| compound | symmetry | functional | HISS-predicted energy gap [eV] | offset of the lowest direct gap above the band gap calculated with HISS [eV] | experimental value |
|---|---|---|---|---|---|
| GaAl4N5 | P3m1 | HISS | 4.16 | 0.12 | - |
| CdZnAsI | Pna21 | HISS | 2.25 | 0.00 | - |
| 2H-silicon carbide | P63mc | HISS | 3.67 | 2.03 | band gap 3.2 eV (2H) |
| ZnAl3GeN5 | P21 | HISS | 5.46 | 0.01 | - |
| Cd8SbAsP2I4 | P1 | HISS | 2.02 | 0.00 | - |
| CuBS2 | I-42d | HISS | 3.23 | 0.00 | optical gap 3.61 eV (at an unstated temperature, by diffuse reflectance, on a powder) |
| sulvanite (Cu3VS4) | - | HISS | 2.37 | 0.24 | band gap 1.55 eV (powder, optical spectroscopy) |
| MgSnAsP | I212121 | HISS | 2.10 | 0.00 | - |
| Mg3Al4C4S | P63/mmc | HISS | 2.94 | 1.14 | - |
| ZnGaAlGeN4 | I-4 | HISS | 4.57 | 0.00 | - |
| Zn3WN4 | P-43m | HISS | 3.70 | 0.52 | Zn3WN4 (Pmn21): band gap 4.0 eV (powder, diffuse reflectance) |
| ilmenite-type ZnSnO3 | R-3 | HISS | 4.42 | 0.06 | band gap 3.7 eV (powder, optical absorption) |